When Fe2PdSe3 (space group Cmme) is calculated with r2SCAN+rVV10, the total magnetic moment per atom is 0.0 Bohr magnetons per atom.

We ran HSE06 hybrid DFT on orthorhombic gallium iron oxide (space group Pna21) and found that its computed band-gap energy is 3.7 eV. In the lab, it shows a band gap of 2.2 eV (orthorhombic Pna21, powder, 300 K, UV-vis diffuse reflectance).